Simulation summary

SrAlSi (space group P-6m2, hexagonal) by r2SCAN → average volume per atom 25 A^3/atom
Al2Cu (space group P-3m1, trigonal) by r2SCAN (remark: without LO-TO splitting) → top zone-centre optical mode 356 cm^-1
ordered Hf0.5Ti0.5SeTe (space group P3m1, trigonal) by rev-vdW-DF2 → average volume per atom 27 A^3/atom
Li2PbPAs (space group P4mm) by PBEsol → crystal density 5.186 g/cm^3, mean nearest-neighbor separation 2.596 Å, lattice parameter a 3.839 Å, lattice parameter c 7.103 Å, mean distance between the lithium site and the 8 closest atoms 2.641 Å
2H-WTe2, -0.75% uniaxial deformation along [1-100] by rVV10 → lattice parameter a 3.578 Å, lattice parameter c 14.28 Å, crystal density 9.166 g/cm^3, mean nearest-neighbor separation 2.763 Å, shortest center-to-vertex distance in the Te coordination polyhedron 2.763 Å, longest Te bond length in the first coordination shell 2.768 Å [experiment: unstrained WTe2 (orthorhombic, Pmn21): density 9.43 g/cm³ (298 K)]
ordered Ba0.5Ca0.5TiO3 (space group I-42m, tetragonal), at the lattice parameters of SrCaTi2O6 by PBEsol → computed minimum direct band gap 2.075 eV
Al5BN6 (space group P3m1, trigonal), at 10 GPa by MACE-MPA-0 (machine-learned potential) → average volume per atom 9 A^3/atom
TaWCrC (space group P-3m1, trigonal) by vdW-DF-cx → D(E) averaged from about 0.2 eV below to about 0.2 eV above EF 0.798 states/eV per atom
CO2 (space group P6222, hexagonal) by PET-OMat-S (machine-learned potential) → average volume per atom 8 A^3/atom [experiment: CO2 (Pa-3): volume 14.82 Å³/atom (150 K, diffraction)]
TiB (space group P4/mmm, tetragonal) by PET-OMat-S (machine-learned potential) → average volume per atom 11 A^3/atom [experiment: TiB (Pnma): volume 10.67 Å³/atom (diffraction)]
ordered SnS0.6Se1.4 (space group Cm, monoclinic), biaxially strained by +2.4% in the (010) plane, cell otherwise fixed by PBE+D3(BJ) (remark: doubtful) → mh* (harmonic average over directions) 1.038 m0
Si3P4 (space group P63/m, hexagonal), at 1 GPa by PET-OMat-S (machine-learned potential) → average volume per atom 22 A^3/atom
rock-salt TlBr (space group Fm-3m), +2.4% uniaxial strain along [001] by PBEsol (remark: without LO-TO splitting) → top zone-centre optical mode 60 cm^-1 [experiment: unstrained TlBr (Pm-3m): zone-centre TO phonon 43 cm⁻¹ (table mostly at 300 K)]
Ta3SbO10 (space group Pmm2, orthorhombic) by LDA → average volume per atom 13 A^3/atom
rock-salt CaTe (space group Fm-3m), -2% uniaxial strain along [001] by r2SCAN (remark: without LO-TO splitting) → top zone-centre optical mode 185 cm^-1
Pb3C2Ge (space group P3m1, trigonal) by LDA (remark: doubtful: it includes the strain energy of another functional's geometry) → heat of formation 1.2 eV per atom
tetragonal KNbO3 by r2SCAN → average volume per atom 13 A^3/atom [experiment: volume 12.98 Å³/atom (diffraction)]
PbCaZrTiO6 (space group F-43m, cubic) by PW91 (remark: doubtful) → mh* (harmonic average over directions) 1.779 m0
TiWRuAl2 (space group I4mm, tetragonal), +2% uniaxial deformation along [100] by MACE-MPA-0 (machine-learned potential) → average volume per atom 15 A^3/atom
Hf3Co3GeSi2 (space group P-6, hexagonal), at the lattice parameters of Ti3Co3GeSi2 by LDA → mean nearest-neighbor separation 2.387 Å, mean distance between the hafnium site and the 15 closest atoms 2.795 Å
α-CsPbI3 (space group Pm-3m, cubic), at 1 GPa by LDA (remark: without LO-TO splitting) → top zone-centre optical mode 118 cm^-1
Sr3ZrHf2O9 (space group P4/mmm, tetragonal), biaxially strained by -2.25% in the (110) plane, cell otherwise fixed by PBEsol → energy relative to the unstrained structure 19.42 meV atom⁻¹, ⟨σ∥⟩ (tension positive) -10.18 GPa
YZnGaO4 (space group R3m, rhombohedral) by PBE → average volume per atom 13 A^3/atom
rutile VO2, +2% uniaxial deformation along [100] by PET-OMat-S (machine-learned potential) → energy relative to the unstrained structure 2.343 meV atom⁻¹, applied uniaxial stress (σ > 0 for tension) 3.621 GPa
ScMn6Sn6 (space group P6/mmm, hexagonal) by PBE → lattice parameter a 5.405 Å, lattice parameter c 8.943 Å [experiment: a = 5.489, c = 8.989 Å]
YGaN2 (space group P4/mmm, tetragonal) by PBEsol → heat of formation -0.7 eV per atom
Hf2SnO6 (space group P-3m1, trigonal) by HSE03 → computed minimum direct band gap 4.457 eV
GeTi3O8 (space group Pmmm, orthorhombic), at the lattice parameters of GeSn3O8 by PBE → mh* (harmonic average over directions) 2.106 m0
ordered Ba0.5Ca0.5HfO3 (space group I-42m, tetragonal), at 1.5 GPa by PBEsol → average volume per atom 13 A^3/atom
MgCdZnO3 (space group Imm2, orthorhombic), -1.5% uniaxial deformation along [100] by PBE → energy relative to the unstrained structure 1.044 meV atom⁻¹, applied uniaxial stress (σ > 0 for tension) -1.505 GPa
Hf3AlC2 MAX phase by rSCAN → D(E) averaged from about 0.4 eV below to about 0.4 eV above EF 0.225 states/eV per atom
MgRuO3 (space group R-3, rhombohedral) by HSE06 (remark: doubtful: the run may have ended in a false, metastable or unconverged electronic or spin state) → largest local magnetic moment (spin contribution) 0.000 μB